With r²SCAN, we obtain for hexagonal Ga2Th (P6/mmm, #191) a V/N of 22 Å³/atom. Experimentally, Ga2Th (P6/mmm) has a volume of 22.17 Å³/atom (diffraction). With r2SCAN+rVV10, we obtain for tetragonal AcTlTe2 (P4/mmm, #123) a V/N of 34 Å³/atom.